Computed values

GaPO4 [I-4]
functional: r²SCAN
theoretical min. direct gap: 5.780 eV
lab value: GaPO4 (P3121): band gap 7.1 eV

Nb2PdSi2 (niobium palladium silicide) [Immm], [100] axis strained uniaxially by +1.5%
functional: HSE12s
theoretical band gap: 0.00 eV